NaInTe₂ (space group I4/mcm) | SCAN | volume 31.3 Å³ per atom [lab value: volume 31.53 Å³/atom (diffraction)]
tetragonal silver indium sulfide | r2SCAN+D4 | volume 24.3 Å³ per atom [lab value: volume 24.16 Å³/atom (diffraction)]
copper nitride (Cu₃N) (space group Pm-3m) | vdW-DF-cx | volume 13.6 Å³ per atom [lab value: volume 13.87 Å³/atom (diffraction)]
CeRhAs (space group Pnma) | vdW-DF3-opt2 | volume 19.8 Å³ per atom [lab value: volume 19.92 Å³/atom (diffraction)]
lanthanum oxybromide (LaOBr) (space group P4/nmm) | revTPSS | volume 21.3 Å³ per atom [lab value: volume 21.07 Å³/atom (diffraction)]
GdPt₂ (space group Fd-3m) | PBE0 | volume 18.9 Å³ per atom [lab value: volume 18.54 Å³/atom (diffraction)]
Zn₄Si₂O₇(OH)₂·H₂O (space group Imm2) | rev-vdW-DF2 | volume 11.7 Å³ per atom [lab value: volume 11.48 Å³/atom (diffraction)]
alpha-indium(I) chloride | PET-MAD (a learned potential that was trained on r2SCAN), at its own relaxed structure and not DFT's | volume 29.2 Å³ per atom [lab value: volume 29.56 Å³/atom (diffraction)]
tin selenohypodiphosphate (Sn₂P₂Se₆) (space group P2₁/c) | HSE06+D3 | volume 24.0 Å³ per atom [lab value: volume 25.23 Å³/atom (diffraction)]
filled skutterudite CeOs₄P₁₂ | BLYP | volume 16.6 Å³ per atom
ordered GaSn₀.₅Ge₀.₅S₃ (space group Fdd2) | BEEF-vdW | volume 25.6 Å³ per atom [lab value: volume 23.79 Å³/atom (298 K, diffraction)]
rock-salt ytterbium monoselenide | PBE+D3 | volume 23.8 Å³ per atom [lab value: volume 26.09 Å³/atom (diffraction)]